Simulation summary

Na₃SbTe₃ [P2₁3, #198] | r2SCAN+rVV10 | bulk modulus: 18 GPa
AuK₂I [P2₁/m, #11] | r2SCAN+rVV10 | bulk modulus: 17 GPa
Cu₈HfMg₃ [P3m1, #156] | r²SCAN | bulk modulus: 117 GPa
Ag₅Cu [P4/mmm, #123] | r²SCAN | bulk modulus: 110 GPa
Cu2SiS3 [Imm2] | r2SCAN+rVV10 | bulk modulus: 93 GPa
FeDyBr [R3̄m, #166] | r²SCAN | bulk modulus: 29 GPa
LuLi₃Cl₆ [C2, #5] | r²SCAN | bulk modulus: 20 GPa
HfTaMn [Imma] | r²SCAN | bulk modulus: 129 GPa
θ-CuAl2 [I4/mcm] | GGA-PBEsol | bulk modulus: 110 GPa [measured: bulk modulus = 117 GPa (powder, equation of state fit)]
SmScO3 [Pnma] | r²SCAN | bulk modulus: 177 GPa
NaSr2Ge3O8(OH) [P-1] | r²SCAN | bulk modulus: 70 GPa
Y₅SbTe₄ [I4/m, #87] | r2SCAN+rVV10 | bulk modulus: 68 GPa
InY₂N [Cmcm, #63] | r²SCAN | bulk modulus: 92 GPa
Sc₂O₃ [R3̄, #148] | r²SCAN | bulk modulus: 181 GPa [measured: Sc2O3 (Ia-3): bulk modulus = 154 GPa]
ordered CdGe₀.₅Si₀.₅P₂ [I4̄, #82] | r²SCAN | bulk modulus: 78 GPa
LiGd [P4/nmm] | r²SCAN | bulk modulus: 25 GPa
Er4Pd3Cu [Im-3m] | r²SCAN | bulk modulus: 98 GPa
Rh₂HoSi₂ [I4/mmm, #139] | r²SCAN | bulk modulus: 169 GPa
Pd₉Ta₂Mg [I4/mmm, #139] | r²SCAN | bulk modulus: 185 GPa
Sn₅Rh₃La₂ [Ibam, #72] | r2SCAN+rVV10 | bulk modulus: 108 GPa
PbVTeO6 [P-31c] | r2SCAN+U | bulk modulus: 105 GPa
MgCu₂GeSe₄ [I4̄2m, #121] | r²SCAN | bulk modulus: 63 GPa
Rb4AuS [R-3m] | r2SCAN+rVV10 | bulk modulus: 14 GPa
stumpflite (PtSb) | GGA-PBEsol | bulk modulus: 142 GPa